According to optB86b-vdW, Bi₂SrO₄ in C2/m has a calculated energy gap of 1.66 eV.
According to TPSSh, vanadium pentasulfide (V₂S₅) in P2₁/m (+1% biaxial strain in the (001) plane, other dimensions held) has a calculated energy gap of 0.38 eV.
According to HSEsol, SiS2 in P42/mnm has a calculated energy gap of 0.80 eV.
At the HSE06 level, Mo₂CSi in P6₃/mmc (on the lattice of Ti2CSi) shows a calculated energy gap of 0.00 eV.
According to HSE06, Al₅Ti₄Ta in P4/mmm has a calculated energy gap of 0.00 eV.
In the lab, SiC (8-layer polytype, P63mc) at ambient pressure shows a band gap of 2.8 eV (optical). At the r2SCAN level, 8H-silicon carbide in P6₃mc (at 2.5 GPa) shows a calculated energy gap of 2.14 eV.
According to AM05, Al₂In₃P₃N₂ in R3m has a calculated energy gap of 0.00 eV.
According to r2SCAN-L, ScNbAl4 in F-43m has a calculated energy gap of 0.00 eV.
At the rVV10 level, Hf₃S₂Se₂Te₂ in P3m1 (-2.25% biaxial strain in the (0001) plane, other dimensions held) shows a calculated energy gap of 0.00 eV.
At the PBEsol level, Cd₃Ca₂Se₄Te in Cm (+2.25% uniaxial strain along [100], other dimensions held) shows a calculated energy gap of 0.56 eV.
Experimentally, unstrained InN (P63mc) has a band gap of 0.7 eV (approximate). At the PBEsol level, wurtzite InN in P63mc (+4.5% shear strain between [1-100] and [0001]) shows a calculated energy gap of 0.00 eV.
According to DD-r2SCANH, Be2CdHgTe4 in I-4 has a calculated energy gap of 2.13 eV.